Computed values

Calculations on cubic antiperovskite Ca3NP with MACE-MPA-0 (machine-learned potential) yield a mean atomic volume of 21.3 A^3/atom. Experiment gives it a volume of 21.16 Å³/atom (diffraction). Calculations on lead telluride (space group Fm-3m) with HSEsol yield a calculated band-gap energy of 0.95 eV. Measurements on it find a band gap of 0.3 eV (298 K). Calculations on Mg2Ge2N3Cl3 (space group R3) (at the lattice parameters of Cd2Ge2N3Cl3) with HSE06@PBE yield a calculated band-gap energy of 2.59 eV. With SCAN, we obtain for Hf3GeO8 (space group Cmmm) a calculated smallest direct gap of 1.826 eV. With r2SCAN, we obtain for the lead zirconium hafnium oxide Pb2ZrHfO6 (space group Pmm2) (remark: doubtful: it includes the strain energy of another functional's geometry) an E_form of -2.82 eV atom⁻¹. Calculations on the hafnium tin silicide HfSnSi (space group Fdd2) (at 1.5 gigapascals) with PET-MAD-S 1.6 (machine-learned potential) yield a mean atomic volume of 18.8 A^3/atom. Calculations on GaTlPAs (space group P3m1) (+1% strain applied along the [0001] axis) with PBEsol yield a lattice parameter along the a axis of 4.086 Å, a length of lattice vector c of 6.903 Å, a density of 6.324 g/cm^3, an average nearest-neighbor distance ⟨dNN⟩ of 2.497 Å, a min. P–1NN distance of 2.460 Å and a first-shell P bond distance (max.) of 2.603 Å. Calculations on Fe2Sr3O5Br2 (space group I4/mmm) (under biaxial strain of +1% in the (001) plane) with optB88-vdW (remark: not the ground state) yield a density of electronic states g(E) within roughly 0.4 eV on either side of the Fermi level of 0.337 states/eV per atom, a spin polarization near the Fermi level of -24.21 % and a maximum spin magnetic moment on a single atom of 3.324 μB. When unstrained Fe2Sr3O5Br2 (I4/mmm) is measured, the ordered moment is 4.08 μB (for Fe, 4 K, neutron powder diffraction). Calculations on Ta2Li16N8O (space group R-3) with mBJ yield a calculated band-gap energy of 4.65 eV. Calculations on vacancy-ordered double perovskite cesium tellurium chloride (-0.8% strain applied along the [110] axis) with PBE yield a calculated band-gap energy of 2.73 eV. As measured, unstrained Cs2TeCl6 (Fm-3m) has an optical gap of 3.15 eV (powder, 300 K, UV-vis absorption). Calculations on ordered Ta0.5Nb0.5P (space group P3m1) with PBEsol yield a mean atomic volume of 18.8 A^3/atom. With PBE, we obtain for Hf2ZrO6 (space group P-3m1) an E_form of -3.45 eV atom⁻¹. Calculations on Ge2Si (space group I-4m2) (under biaxial strain of +1% in the (110) plane) with r2SCAN (remark: without LO-TO splitting) yield a highest-frequency Γ mode without LO–TO splitting of 402 1/cm. Calculations on the calcium lead telluride CaPbTe2 (space group P4/mmm) (under biaxial strain of +2.4% in the (001) plane) with PBE (remark: doubtful) yield a one-third of the trace of the high-frequency dielectric tensor of 14.93. With HSE06@PBE, we obtain for the rubidium barium zinc fluoride Rb2BaZnF6 (space group P4/mmm) a calculated smallest direct gap of 5.938 eV. With HSE06@PBE, we obtain for alumina (space group R-3) a calculated band-gap energy of 7.53 eV. As measured, Al2O3 (phase not stated) has a band gap of 8.8 eV. With PET-OMat-S (machine-learned potential), we obtain for GaInPAs (space group R3m) (under biaxial strain of +0.5% in the (0001) plane) a mean atomic volume of 25.4 A^3/atom. Calculations on L12 Zn3Mn (space group Pm-3m) (at the lattice parameters of TiZn3) with PBEsol yield an incompressibility of 62 GPa. Calculations on PdPtSbSn (space group P3m1) with PBE yield a mean atomic volume of 21.4 A^3/atom. Calculations on TiOHCl (space group Pmm2) (under biaxial strain of +1.6% in the (001) plane) with PBE yield a magnetic moment per atom of 0.32 μB per atom. With PBEsol, we obtain for α-quartz silica (under biaxial strain of -1.5% in the (11-20) plane) (remark: doubtful) a hole effective mass (harmonic mean over directions) of 3.097 mₑ. Calculations on W2Mo2S5Se3 (space group P3m1) with PBE+D3(BJ) yield an E_form of -0.82 eV atom⁻¹. Calculations on ScGa2AlN4 (space group P3m1) with PBEsol yield a hole effective mass (harmonic mean over directions) of 0.783 mₑ. Calculations on Ti3GeO8 (space group Cmmm) with MACE-MPA-0+D3(BJ) (machine-learned potential) (remark: without LO-TO splitting) yield a highest-frequency Γ mode without LO–TO splitting of 795 1/cm.